formula & space group & case & measured & theory & result \\
\hline
Br3 Ga1 & No. 14 & - & - & LAK & calculated E$_{g}$ 3.8 eV \\
HgSO4 & Pmn21 & - & band gap 4.13 eV (298 K, UV-Vis-NIR transmittance) & r²SCAN0 & calculated E$_{g}$ 4.4 eV \\
MgAl$_{2}$O$_{4}$ spinel & No. 227 & structure from r2SCAN relaxation & - & HSE06 with spin-orbit coupling & calculated direct band gap 7.18 eV \\
Ca1 Nb2 O6 & No. 60 & structure from r2SCAN relaxation & - & LC-ωPBE & calculated E$_{g}$ 11.0 eV \\
2H-MoSe$_{2}$ & - & - & - & DFT (PBEsol) & volume 20 Å^3/atom \\
tetragonal KHF$_{2}$ & - & - & a = 5.67, c = 6.81 Å (tetragonal) & vdW-DF-cx & lattice parameter a 5.688 Å; c-axis length 6.805 Å \\
Ba2 In1 Se5 Sm1 & No. 36 & - & a = 4.287, b = 18.805, c = 13.25 Å (153 K, diffraction, on the paper's own axes) & optB88-vdW & lattice parameter a 4.324 Å; cell parameter along the b axis 19.013 Å; c-axis length 13.362 Å \\
rock-salt YbSe & Fm-3m & - & bulk modulus 61 GPa (298 K) & r²SCAN+D4 & bulk modulus K 58 GPa \\
Cr1 F3 & No. 167 & - & - & optB86b-vdW & calculated direct band gap 1.82 eV \\
Pb5Ge3O11 & P3 & - & volume 16.76 Å³/atom (diffraction) & DFT (LDA) & volume 16 Å^3/atom \\
Rb1 Se2 Tb1 & No. 166 & - & a = 4.22, c = 23.631 Å (153 K, diffraction) & vdW-DF2 & lattice parameter a 4.351 Å; c-axis length 24.196 Å \\
C15 ZrV2 & Fd-3m & - & - & hybrid DFT (HSE06) & magnetic moment 0.0 μB per atom \\